When chlorine substituting for sulfur (site 2 of 2) in ordered CdS0.4Se0.2Te0.4 in Cm, No. 8 (on 1 of 6 sublattice sites) is calculated with HSE, the calculated widest DOS gap near the Fermi level EF is 0.733 eV and the calculated ε(lowest unoccupied) − ε(highest occupied) is 0.000 eV.

We ran PBE0@PBE on a neutral tellurium antisite on the selenium site (site 2 of 2) in ordered GeS0.25Se0.5Te0.25 in Pm, No. 6 (32-atom supercell) and found that its calculated widest DOS gap near the Fermi level EF is 1.477 eV and its calculated ε(lowest unoccupied) − ε(highest occupied) is 1.477 eV.

When a neutral mercury antisite on the magnesium site in Mg2HgSeTe2 in I-4m2, No. 119 ((001) biaxial strain ε = +2.4% (indexed on the ordered crystal's axes), 30 atoms per cell) is calculated with GGA-PBE, the calculated widest DOS gap near the Fermi level EF is 0.696 eV and the calculated ε(lowest unoccupied) − ε(highest occupied) is 0.696 eV.

When ordered Hf0.75Ti0.25S2 in P2/m, No. 10 is calculated with vdW-DF2, the calculated widest DOS gap near the Fermi level EF is 0.602 eV and the calculated ε(lowest unoccupied) − ε(highest occupied) is 0.602 eV.

When ordered GaTe0.5Se0.5 in P3m1, No. 156 is calculated with rSCAN, the calculated widest DOS gap near the Fermi level EF is 0.708 eV and the calculated ε(lowest unoccupied) − ε(highest occupied) is 0.708 eV. In experiments on GaTe0.5Se0.5 (alloy, monoclinic, C2/m), the band gap is 1.8 eV (nanostructure, photoluminescence).

We ran GGA-PBE on γ-Si3N4 and found that its calculated widest DOS gap near the Fermi level EF is 3.369 eV and its calculated ε(lowest unoccupied) − ε(highest occupied) is 3.369 eV. When it is measured, the band gap is 4.8 eV (c (cubic)).

When fluorine substituting for oxygen in anatase-type ZrO2 (with 12.5% fluorine) is calculated with GGA-PBE, the calculated widest DOS gap near the Fermi level EF is 3.853 eV and the calculated ε(lowest unoccupied) − ε(highest occupied) is 0.000 eV. When ZrO2 (phase not stated) is measured, the band gap is 5.8 eV (gate oxide).

We ran HSE on a neutral antimony antisite on the arsenic site (site 1 of 2) in B3As2Sb in P3m1, No. 156 (24-atom supercell) and found that its calculated widest DOS gap near the Fermi level EF is 1.312 eV and its calculated ε(lowest unoccupied) − ε(highest occupied) is 1.312 eV.

When NaYS2 in R-3m, No. 166 is calculated with GGA-PBEsol, the calculated widest DOS gap near the Fermi level EF is 2.139 eV and the calculated ε(lowest unoccupied) − ε(highest occupied) is 2.139 eV. As measured, NaYS2 (R-3m) has a band gap of 4.01 eV (doped, band edge in photoluminescence excitation).

We ran WC on ordered Ge0.125Si0.875 in Amm2, No. 38 and found that its calculated widest DOS gap near the Fermi level EF is 0.423 eV and its calculated ε(lowest unoccupied) − ε(highest occupied) is 0.423 eV.

We ran HSE06+D3(BJ) on CdZnTe2 in P-4m2 and found that its calculated widest DOS gap near the Fermi level EF is 1.883 eV and its calculated ε(lowest unoccupied) − ε(highest occupied) is 1.883 eV.

We ran r²SCAN+rVV10 on a neutral scandium vacancy defect in YScAlN3 in P3m1, No. 156 (24-atom supercell) and found that its calculated widest DOS gap near the Fermi level EF is 1.099 eV and its calculated ε(lowest unoccupied) − ε(highest occupied) is 0.000 eV.

We ran GGA-PBEsol on antimony substituting for selenium (site 2 of 2) in ordered SrSe0.5S0.5 in P4/nmm, No. 129 (with 25% antimony) (remark: doubtful) and found that its calculated widest DOS gap near the Fermi level EF is 0.586 eV.

When MnO in R-3m, No. 166 is calculated with PBE+U, the calculated widest DOS gap near the Fermi level EF is 2.150 eV and the calculated ε(lowest unoccupied) − ε(highest occupied) is 2.150 eV. As measured, MnO (manganosite, Fm-3m) has a band gap of 3.6 eV.

We ran PBEsol0 on a neutral indium antisite on the gallium site (site 1 of 3) in ordered In0.5Ga0.5As in P1, No. 1 (24-atom supercell) and found that its calculated widest DOS gap near the Fermi level EF is 1.305 eV and its calculated ε(lowest unoccupied) − ε(highest occupied) is 1.305 eV. Measurements on undoped In0.5Ga0.5As (alloy, F-43m) find a band gap of 0.75 eV.

We ran PBE+D3(BJ) on Cl substituting for Se (site 2 of 3) in In2Ga2Se3Te in P3m1 (8.33% Cl) and found that its calculated widest DOS gap near the Fermi level EF is 0.321 eV and its calculated ε(lowest unoccupied) − ε(highest occupied) is 0.000 eV.